Computed values

Formula & Space group & experiment & Method & Volume [Å³/atom] \\
\hline
Li2PbSiS4 & I-42m & - & r²SCAN & 20.4 \\
NbSrO$_{3}$ & Pnma & volume 13.07 Å³/atom (diffraction) & r2SCAN+rVV10 & 13.0 \\
Bi2SnTe4 & R-3m & - & optB86b-vdW & 33.8 \\
HfZn$_{2}$O$_{4}$ & C2/m & - & HSE & 12.9 \\
Sn$_{6}$Mn$_{6}$Dy & P6/mmm & - & r²SCAN & 19.3 \\
Tb2CF2 & P-3m1 & - & r2SCAN+D4 & 14.8 \\
GaAu$_{6}$Mg$_{2}$ & P4$_{2}$/mnm & - & r²SCAN & 17.1 \\
AlFe$_{3}$Sc$_{2}$ & R-3m & - & r²SCAN & 15.3 \\
Sc$_{2}$BC$_{2}$ & I4/mmm & - & r2SCAN+rVV10 & 11.8 \\
Al$_{4}$CaSr & F-43m & - & r²SCAN & 22.2 \\
NaZn2InTe4 & I-42m & - & HSE & 33.2 \\
WYN$_{2}$ & Pnma & - & r²SCAN & 12.0 \\
Pb2Bi2Te4Se & P-3m1 & - & HSE06+D3 & 31.4 \\
WTl$_{6}$O$_{12}$ & R-3 & - & r²SCAN & 13.7 \\
IrY$_{2}$Ge & Amm2 & - & r²SCAN & 22.2 \\
iron oxychloride & Pmmn & volume 16.47 Å³/atom (diffraction) & r2SCAN+U+rVV10 & 16.4 \\
Ag2HgGeSe4 & I-42m & - & r2SCANh & 26.5 \\
La$_{5}$NaTe$_{8}$ & I-4 & - & r²SCAN & 32.9 \\
SrGeN & P4/nmm & - & r2SCAN+rVV10 & 18.3 \\
BiIn$_{2}$P & I-42d & - & HSE06+D3 & 29.9 \\
titanium(IV) carbonate & Pa-3 & - & r²SCAN & 11.8 \\
Sb$_{8}$S$_{3}$ & R-3m & - & optB86b-vdW & 27.7 \\
Hf$_{3}$AsN & Cmcm & - & r²SCAN & 16.0 \\
PbS2 & Fd-3m & - & r²SCAN & 26.4 \\
Ca5CdO6 & C2/m & - & r²SCAN & 13.6 \\
GaAgLi$_{3}$ & P2$_{1}$/m & - & r²SCAN & 15.7 \\
CaNb2O6 & Pbcn & volume 12.41 Å³/atom (diffraction) & r²SCAN & 12.6 \\
AlGaZnTe$_{4}$ & I-4 & - & r²SCAN & 30.9 \\
Hf$_{2}$Sr$_{3}$O$_{7}$ & Ccce & - & r2SCAN+rVV10 & 14.4 \\
BiNiHf & Pmma & - & r²SCAN & 22.4 \\
ZrHf$_{4}$N$_{5}$ & R3m & - & r²SCAN & 11.7 \\
Cd$_{2}$HgMgS$_{4}$ & I-42m & - & r2SCANh & 24.7 \\